DFT results

AsP [Cmc2_1] | HSE06@PBE (remark: doubtful: the gap is so narrow that the bands may be crossed or inverted) | calculated minimum vertical band gap 0.153 eV [experiment: P0.5As0.5 (alloy, Cmce): band gap = 0.26 eV (absorption edge from polarised infrared reflection)]
ordered Mg0.5Hg0.5Cl2 [P-4m2], at a pressure of 1 GPa | B3LYP | calculated minimum vertical band gap 3.843 eV
MgCu2O3 [P4mm], at a pressure of 6 GPa | rev-vdW-DF2 | volume per atom 10.5 Å³/atom [experiment: MgCu2O3 (Pmmn) at ambient pressure: volume = 9.94 Å³/atom (diffraction)]
NbN [Fm-3m] | LDA | volume per atom 10.6 Å³/atom [experiment: volume = 10.57 Å³/atom (diffraction)]
Ga2TeSe [P-3m1] | LDA (remark: doubtful: it includes the strain energy of another functional's geometry) | E − E(P-6m2 order, 30% unlike pairs) -0.003 meV atom⁻¹
B2 CsCl | PBE | ε(0) 10.3 [experiment: static permittivity = 7.2]
ScCdInO4 [R3m] | PBEsol | C13 96.50 GPa | C33 234.3 GPa | C44 25.86 GPa | νH 0.386 | longitudinal wave speed cL in a polycrystal 5.783 km s⁻¹ | transverse sound velocity vt of the polycrystalline aggregate 2.494 km s⁻¹
Cd2HgTe3 [P3m1] | PBE | G_VRH 11.79 GPa | isotropic Young's modulus in the Voigt–Reuss–Hill (VRH) scheme 31.75 GPa | C11 53.59 GPa | C12 28.58 GPa | C13 22.14 GPa | C33 58.21 GPa
SnCSi6 [P-42m] | PBE (remark: doubtful) | C44 43.21 GPa | νH 0.284 | Vickers hardness (empirical model) 6.889 GPa | longitudinal wave speed cL in a polycrystal 6.797 km s⁻¹ | transverse sound velocity vt of the polycrystalline aggregate 3.735 km s⁻¹ | θD^el 464.6 K
Fe3CoB4 [Pm], uniaxial [010] strain of +3%, laterally clamped | PBE | density of states within about 0.2 eV of the Fermi energy 0.727 states/eV per atom | spin polarisation in the vicinity of the Fermi level -71.69 % | largest local spin magnetic moment μ_spin 1.319 μB | tension-positive uniaxial stress 12.42 GPa
half-Heusler GdNiBi | PBEsol | νH 0.253 | longitudinal wave speed cL in a polycrystal 3.850 km s⁻¹ | transverse sound velocity vt of the polycrystalline aggregate 2.213 km s⁻¹ | θD^el 260.7 K
ordered AlTe0.5Se0.5 [R3m] | SevenNet-l3i5+D3(BJ) (machine-learned potential) | volume per atom 28.5 Å³/atom
WTiS2Se2 [P-6m2] | GFN1-xTB (tight binding) | C44 5.53 GPa | νH 0.333
BaPbSr2Hf4O12 [I4/mmm], under biaxial strain of +0.5% in the (001) plane | PBE | volume per atom 14.5 Å³/atom
ordered WS0.5Se0.5Te [P3m1], under biaxial strain of +1.5% in the (0001) plane | rev-vdW-DF2 | hole eff. mass (directional harmonic avg.) 0.748 m0 | strain-induced change in total energy 5.836 meV atom⁻¹ | average in-plane stress (σxx + σyy)/2 (tensile > 0) 2.807 GPa
SeBr [Aea2] | r²SCAN | electron effective mass 0.73 m0